According to HSE, tetragonal perovskite SrSnO$_{3}$ has a calculated band gap of 3.0 eV. Experimentally, SrSnO3 (perovskite, Pnma) has an optical gap of 4.06 eV.
At the HSE level, the (11-20) surface of ScAlN2 (P3m1) (10.0 Å film) shows a calculated band gap of 3.2 eV.
According to GGA-PBE, BCT-ZnO(1 0 0) (11.0 Å film) has a calculated band gap of 1.0 eV. Experimentally, bulk ZnO (P63mc) has a band gap of 3.37 eV (300 K).
According to PBE0@PBE, the (0001) surface of β-Ge3N4 (P63/m) (6.2 Å film) has a calculated band gap of 2.8 eV.
According to r²SCAN, cotunnite-type CaH$_{2}$(0 1 0) (#62) (7.1 Å film) has a calculated band gap of 3.7 eV.
At the r²SCAN level, β-Y$_{2}$Si$_{2}$O$_{7}$(1 1 0) (10.8 Å film) shows a calculated band gap of 4.9 eV.
At the r²SCAN+SOC level, the (100) surface of SnGe (Fmmm) (5.5 Å film) shows a calculated band gap of 0.0 eV.
At the HSE06@PBE level, Hf2N2O (I4/mmm) shows a calculated band gap of 3.1 eV.
According to HSE06@PBE, SnGeBi4Te8 (Cm) (remark: doubtful: the step to a band edge, which was taken from another method's bands, may not hold here) has a calculated band gap of 0.2 eV.
According to GGA-PBE, a sheet of Ge4Te3Se has a calculated band gap of 0.9 eV.
According to SCAN, La$_{2}$CeIr$_{9}$ (#160) has a calculated band gap of 0.0 eV.
According to GGA-PBE, the (001) surface of Ta2NbC3 (Immm) (4.8 Å film) has a calculated band gap of 0.0 eV.
According to HSE06@PBE, a 2D sheet of CdP$_{2}$SnS$_{6}$ (#148) (3 layers) has a calculated band gap of 2.3 eV.
At the HSE06@PBE level, rock-salt RbH shows a calculated band gap of 3.9 eV. When it is measured, the band gap is 4.91 eV (powder, optical transmission).
According to HSE06@PBE, BiNbO$_{4}$(0 1 0) (#13) (5.7 Å film) has a calculated band gap of 4.3 eV. When bulk BiNbO4 (phase not stated) is measured, the band gap is 3.5 eV.
According to r²SCAN, Ag2Sb2Te3Se (I4/mmm) has a calculated band gap of 0.0 eV.
At the r²SCAN+rVV10 level, CsCl-type TiFe(1 1 0) (16.5 Å film) shows a calculated band gap of 0.0 eV. Experimentally, bulk TiFe (CsCl type, Pm-3m) has a band gap of 0 eV (a metal, no gap).
At the HSE06@PBE level, zinc-blende CdTe(1 1 0) (7.0 Å film) shows a calculated band gap of 2.1 eV. Experimentally, bulk CdTe (F-43m) has a band gap of 1.5 eV (bulk).
At the LDA (VWN) level, TaP(11$\bar{2}$0) (#187) (11.6 Å film) shows a calculated band gap of 0.0 eV. As measured, bulk TaP (I41md) has a band gap of 0 eV (metallic, no gap).
At the WC level, TaAl(11$\bar{2}$0) (#187) (4.4 Å film) shows a calculated band gap of 0.0 eV. In experiments on bulk TaAl (phase not stated), the band gap is 0 eV (metallic, no gap).
At the GGA-PBEsol level, LiNbO$_{2}$(11$\bar{2}$0) (#194) (7.3 Å film) shows a calculated band gap of 0.4 eV.
At the HSE06@PBE level, Li$_{2}$TaNbO$_{6}$(11$\bar{2}$0) (#148) (5.2 Å film) (remark: doubtful: the cells may differ in a second way, such as a distortion that only some of them made, so their differences needn't come from the stated change) shows a calculated band gap of 5.6 eV.
At the HSE06@PBE level, wurtzite-derived MgGeN$_{2}$(1 0 0) (13.7 Å film) shows a calculated band gap of 2.8 eV. In the lab, MgGeN2 (Pna21) shows a band gap of 4.28 eV (film, optical transmittance).
At the AM05 level, CuGaSTe(11$\bar{2}$0) (#160) (7.9 Å film) shows a calculated band gap of 0.8 eV.
According to GGA-PBE, a film with its surfaces parallel to the (110) planes of GaAs (about 8 Å thick, with P for the outermost As) has a calculated band gap of 1.1 eV.
At the HSE06@PBE level, a 2D sheet of δ-GaSe (#186) (2 layers) shows a calculated band gap of 2.2 eV. In experiments on GaSe (P63mc), the band gap is 3.5 eV (film, 1 layer, 77 K, scanning tunnelling spectroscopy).
At the GGA-PBEsol level, the (010) surface of TaW3Si8 (Cmmm) (3.9 Å film) shows a calculated band gap of 0.0 eV.
According to DFT-LDA, the (11-20) surface of GaAlN2 (R3m) (6.3 Å film) has a calculated band gap of 2.0 eV.
At the DFT-LDA level, Ta$_{3}$Nb$_{2}$WC$_{6}$ (#189) shows a calculated band gap of 0.0 eV.
At the HSE06@PBE level, a 2D sheet of Ga$_{4}$TeS$_{3}$ shows a calculated band gap of 2.1 eV.
At the HSE level, InGaAs$_{2}$ (#156) shows a calculated band gap of 0.5 eV. Experimentally, Ga0.5In0.5As (alloy, F-43m) has a band gap of 0.81 eV.
According to r²SCAN, KNa2AsO4 (I-42m) has a calculated band gap of 4.4 eV.